First-principles data

formula & symmetry & case & theory & remark & result & observed \\
\hline
ZrHfSc6 & Pm & (1,1) superlattice & DFT-LDA & - & calculated E_gap 0.00 eV & - \\
Ni2CoFe & P4/mmm & - & DFT-LDA & doubtful: it includes the strain energy of another functional's geometry & formation energy per atom -0.02 eV per atom & - \\
Ag2Mg3Ba & P6/mmm & - & DFT (PBEsol) & - & formation energy per atom -0.20 eV per atom & - \\
BiGaBa & P3m1 & - & GLLB-SC & - & conduction-band effective mass 0.28 m0 & - \\
CaMgSbI & - & sheet, two layers, turned 180°, I over I & HSE06+D3 & - & a-axis lattice constant 4.603 angstrom; nearest-neighbor distance averaged over all atoms 2.988 angstrom; thickness between the outermost atoms 26.26 angstrom; centre-to-centre interlayer spacing 15.25 angstrom & - \\
antiperovskite InSc3C & Pm-3m & - & DFT (PBEsol) & - & volume 18.3 Å^3/atom & - \\
PtCoMo2 & I4/mmm & - & LAK & - & mean density of states in a window of roughly ±0.4 eV centred on EF 0.712 states/eV per atom & - \\
ZrSiO4 & I41/amd & - & r2SCAN meta-GGA & - & hole eff. mass (directional harmonic avg.) 2.347 m0 & - \\
In2BiYO6 & P-6m2 & (2,2) superlattice & HSE03 & - & calculated E_gap 2.02 eV & - \\
CoIr2Mn & P4/mmm & - & r²SCAN+rVV10 & doubtful & bulk modulus B 232 GPa & - \\
TaPdPtNi & P4/mmm & 2 + 2 superlattice & DFT (PBEsol) & - & formation energy per atom -0.56 eV per atom & - \\
Ga2Co2Sr & Fddd & - & MACE-MPA-0 (machine-learned potential) & - & volume 18.9 Å^3/atom & - \\
alpha-MnSe & Fm-3m & - & rSCAN & not the ground state & volume 20.3 Å^3/atom & volume 20.66 Å³/atom (diffraction) \\
PtAlMo6 & Pm-3 & (1,1) superlattice & PET-MAD-S 1.6 (machine-learned potential) & - & Hill shear modulus 131.6 GPa; VRH Young's modulus 328.8 GPa; Γ-point frequency of the computational cell's topmost phonon branch 330.6 cm-1; Poisson's ratio νH in the Hill approximation 0.249; longitudinal wave velocity of the polycrystalline aggregate 6.035 km/s; polycrystalline shear wave velocity 3.488 km/s & - \\
EuCuSeF & P4/nmm & - & HSE06 hybrid DFT & - & maximum site-projected spin moment 6.714 μB & - \\
CdMnCs2Br6 & P-3m1 & (1,1) superlattice & PBEsol+DMFT & - & calculated E_gap 3.35 eV & - \\